Experiment gives Ge (Fd-3m) a volume of 22.64 Å³/atom (298 K, diffraction). GFN1-xTB (tight binding) gives Ge-I a cell volume per atom of 24.4 Å³ per atom.
GGA-PBEsol gives ordered Al0.75Ga0.25Te0.5Se0.5 (space group C2) a cell volume per atom of 24.2 Å³ per atom.
In experiments on MoSi2 (I4/mmm), the volume is 13.42 Å³/atom (diffraction). GGA-PBEsol predicts that C11b MoSi2 has a cell volume per atom of 13.3 Å³ per atom.
r²SCAN predicts that Ta2CS (space group R-3m) has a cell volume per atom of 13.8 Å³ per atom.
vdW-DF gives LaScNb2O8 (space group I-4) a cell volume per atom of 13.3 Å³ per atom.
When Pd3Sn (Pm-3m) is measured, the volume is 15.71 Å³/atom (diffraction). GGA-PBE gives L12 Pd3Sn (space group Pm-3m) a cell volume per atom of 16.5 Å³ per atom.
PET-OMat-S (machine-learned potential) gives ordered Mg0.4Cd0.4Zn0.2S0.6Se0.4 (space group P1) a cell volume per atom of 25.0 Å³ per atom.
PET-OMat-S (machine-learned potential) gives Rh3Cu2Pd (space group P-62m) a cell volume per atom of 13.7 Å³ per atom.
Experimentally, AgGaO2 (Pna21) has a volume of 13.59 Å³/atom (293 K, diffraction). LDA predicts that AgGaO2 (space group P3m1) has a cell volume per atom of 12.7 Å³ per atom.
GGA-PBEsol predicts that La8O4Se7S (space group P1) has a cell volume per atom of 23.5 Å³ per atom.
SevenNet-l3i5 (machine-learned potential) gives TiSiO4 (space group Cmmm) a cell volume per atom of 9.3 Å³ per atom.
LDA predicts that HfS3 (space group P2_1/m) has a cell volume per atom of 19.0 Å³ per atom.